Simulation summary

[r²SCAN] rhombohedral CdInSbTe [R3m, no. 160]: unit-cell parameter a = 4.631 angstrom, c-axis lattice parameter = 22.80 angstrom, theoretical density = 5.606 g/cc, average nearest-neighbor distance ⟨d_NN⟩ = 2.824 angstrom
[r²SCAN] L12 TiPd3, ε_[111] = -3%, uniaxial: unit-cell parameter a = 3.876 angstrom, theoretical density = 10.48 g/cc, average nearest-neighbor distance ⟨d_NN⟩ = 2.706 angstrom, min. Ti–1NN distance = 2.706 angstrom, maximum distance from Ti to its first-shell neighbors = 2.776 angstrom, ⟨ε_⊥⟩ = 0.841 %; vs measured: unstrained TiPd3 (Pm-3m): a = 3.82 Å (diffraction)
[r²SCAN] monoclinic CoSiP2 [C2, no. 5]: unit-cell parameter a = 4.969 angstrom, lattice parameter b = 4.974 angstrom, c-axis lattice parameter = 5.321 angstrom, theoretical density = 3.762 g/cc, average nearest-neighbor distance ⟨d_NN⟩ = 2.179 angstrom, average distance from Co to its 4 nearest neighbors = 2.153 angstrom
[r²SCAN] monoclinic AgHfPO5 [C2/c, no. 15]: unit-cell parameter a = 7.110 angstrom, lattice parameter b = 8.709 angstrom, c-axis lattice parameter = 7.605 angstrom, theoretical density = 6.292 g/cc, average nearest-neighbor distance ⟨d_NN⟩ = 1.740 angstrom, conventional-cell β = 117.0 deg
[r²SCAN] trigonal PbGe8Si3 [P3m1, no. 156], pressurized to 4 GPa: unit-cell parameter a = 3.953 angstrom, c-axis lattice parameter = 19.69 angstrom, theoretical density = 5.438 g/cc, average nearest-neighbor distance ⟨d_NN⟩ = 2.406 angstrom, min. Ge–1NN distance = 2.358 angstrom, maximum distance from Ge to its first-shell neighbors = 2.656 angstrom
[r2SCAN+rVV10] trigonal Zr3SSeTe4 [P3m1, no. 156], -2% equibiaxial strain in (0001): unit-cell parameter a = 3.820 angstrom, c-axis lattice parameter = 19.89 angstrom, theoretical density = 5.912 g/cc, average nearest-neighbor distance ⟨d_NN⟩ = 2.769 angstrom, min. S–1NN distance = 2.560 angstrom, maximum distance from S to its first-shell neighbors = 2.560 angstrom
[HSE] orthorhombic Rb2TlI3 [Immm, no. 71]: unit-cell parameter a = 5.185 angstrom, lattice parameter b = 7.327 angstrom, c-axis lattice parameter = 15.56 angstrom, theoretical density = 4.246 g/cc, average nearest-neighbor distance ⟨d_NN⟩ = 3.630 angstrom, min. Tl–1NN distance = 3.596 angstrom
[r²SCAN] trigonal HfMoSi2C4 [P3m1, no. 156]: unit-cell parameter a = 3.224 angstrom, c-axis lattice parameter = 10.96 angstrom, theoretical density = 6.371 g/cc, average nearest-neighbor distance ⟨d_NN⟩ = 1.942 angstrom
[r²SCAN] monoclinic AuAlS2 [C2/c, no. 15], +1.5% equibiaxial strain in (001): unit-cell parameter a = 14.73 angstrom, lattice parameter b = 3.608 angstrom, c-axis lattice parameter = 6.125 angstrom, theoretical density = 6.218 g/cc, average nearest-neighbor distance ⟨d_NN⟩ = 2.351 angstrom, min. Al–1NN distance = 2.385 angstrom
[r²SCAN] Heusler Co2MnGa, +1% equibiaxial strain in (111): unit-cell parameter a = 5.707 angstrom, theoretical density = 8.667 g/cc, average nearest-neighbor distance ⟨d_NN⟩ = 2.448 angstrom, min. Ga–1NN distance = 2.448 angstrom, maximum distance from Ga to its first-shell neighbors = 2.479 angstrom, lattice strain perpendicular to the (111) planes = -0.390 %; vs measured: unstrained Co2MnGa (L21 full Heusler, Fm-3m): a = 5.77 Å (300 K, powder XRD)
[r²SCAN] trigonal In2GaTe3 [P-3m1, no. 164], +2% equibiaxial strain in (0001): unit-cell parameter a = 4.408 angstrom, c-axis lattice parameter = 10.39 angstrom, theoretical density = 6.478 g/cc, average nearest-neighbor distance ⟨d_NN⟩ = 3.065 angstrom, min. In–1NN distance = 3.065 angstrom, maximum distance from In to its first-shell neighbors = 3.126 angstrom
[GGA-PBEsol] InP [I4/m], at 1 GPa: unit-cell parameter a = 10.16 angstrom, c-axis lattice parameter = 3.224 angstrom, theoretical density = 5.820 g/cc, average nearest-neighbor distance ⟨d_NN⟩ = 2.558 angstrom, min. In–1NN distance = 2.869 angstrom, maximum distance from In to its first-shell neighbors = 3.224 angstrom; vs measured: InP (cubic, F-43m) at ambient pressure: density = 4.79 g/cm³
[r²SCAN] tetragonal Bi2O2Te [I4/mmm, no. 139]: unit-cell parameter a = 3.989 angstrom, c-axis lattice parameter = 12.79 angstrom, theoretical density = 9.426 g/cc, average nearest-neighbor distance ⟨d_NN⟩ = 2.561 angstrom, min. O–1NN distance = 2.341 angstrom, maximum distance from O to its first-shell neighbors = 2.341 angstrom; vs measured: a = 3.98, c = 12.7 Å (tetragonal layered)
[HSE] rhombohedral MgCd4S5 [R3m, no. 160]: unit-cell parameter a = 4.132 angstrom, c-axis lattice parameter = 50.57 angstrom, theoretical density = 4.226 g/cc, average nearest-neighbor distance ⟨d_NN⟩ = 2.517 angstrom, min. Cd–1NN distance = 2.539 angstrom, maximum distance from Cd to its first-shell neighbors = 2.550 angstrom
[GGA-PBEsol] orthorhombic Sn4SSe3 [Pmmm, no. 47]: unit-cell parameter a = 4.169 angstrom, lattice parameter b = 5.903 angstrom, c-axis lattice parameter = 8.338 angstrom, theoretical density = 6.019 g/cc, average nearest-neighbor distance ⟨d_NN⟩ = 2.929 angstrom
[HSE] tetragonal Cs2SCl4IBr [I4mm, no. 107]: unit-cell parameter a = 7.811 angstrom, c-axis lattice parameter = 10.24 angstrom, theoretical density = 3.438 g/cc, average nearest-neighbor distance ⟨d_NN⟩ = 2.704 angstrom
[r²SCAN] WZ AlAs: unit-cell parameter a = 4.005 angstrom, c-axis lattice parameter = 6.586 angstrom, theoretical density = 3.700 g/cc, average nearest-neighbor distance ⟨d_NN⟩ = 2.456 angstrom, min. As–1NN distance = 2.456 angstrom, maximum distance from As to its first-shell neighbors = 2.466 angstrom; vs measured: AlAs (zincblende, F-43m): density = 3.76 g/cm³
[r2SCAN+D3(BJ)] trigonal MoVS2Se2 [P3m1, no. 156], pressurized to 4 GPa: unit-cell parameter a = 3.200 angstrom, c-axis lattice parameter = 11.95 angstrom, theoretical density = 5.782 g/cc, average nearest-neighbor distance ⟨d_NN⟩ = 2.402 angstrom, min. Se–1NN distance = 2.465 angstrom, maximum distance from Se to its first-shell neighbors = 2.506 angstrom
[r²SCAN] orthorhombic Ba2Au4ZnGaIn2 [C222, no. 21], +1% equibiaxial strain in (001): unit-cell parameter a = 6.496 angstrom, lattice parameter b = 11.94 angstrom, c-axis lattice parameter = 6.394 angstrom, theoretical density = 9.559 g/cc, average nearest-neighbor distance ⟨d_NN⟩ = 2.898 angstrom, min. Ga–1NN distance = 2.737 angstrom
[r²SCAN] monoclinic Cu2In2S3Te [C2, no. 5]: unit-cell parameter a = 12.78 angstrom, lattice parameter b = 5.714 angstrom, c-axis lattice parameter = 5.679 angstrom, theoretical density = 5.184 g/cc, average nearest-neighbor distance ⟨d_NN⟩ = 2.394 angstrom, conventional-cell β = 116.2 deg
[GGA-PBEsol] monoclinic In2CuAg [Pm, no. 6] (remark: doubtful: the k-mesh, or the interpolation on it, may be too coarse): unit-cell parameter a = 3.099 angstrom, lattice parameter b = 3.155 angstrom, c-axis lattice parameter = 7.908 angstrom
[HSE] Li4RaSb2 [R-3m]: unit-cell parameter a = 4.789 angstrom, c-axis lattice parameter = 26.90 angstrom, theoretical density = 4.637 g/cc, average nearest-neighbor distance ⟨d_NN⟩ = 2.924 angstrom
[r²SCAN] LiGeNO [Pmmn]: unit-cell parameter a = 2.874 angstrom, lattice parameter b = 4.019 angstrom, c-axis lattice parameter = 5.996 angstrom, theoretical density = 5.255 g/cc, average nearest-neighbor distance ⟨d_NN⟩ = 1.975 angstrom, average distance from Ge to its 6 nearest neighbors = 1.982 angstrom
[r²SCAN] MgCd4S2Se3 [Imm2], +1.5% biaxial strain in the (001) plane: unit-cell parameter a = 4.302 angstrom, lattice parameter b = 4.311 angstrom, c-axis lattice parameter = 29.15 angstrom, theoretical density = 4.760 g/cc, average nearest-neighbor distance ⟨d_NN⟩ = 2.576 angstrom, min. Cd–1NN distance = 2.564 angstrom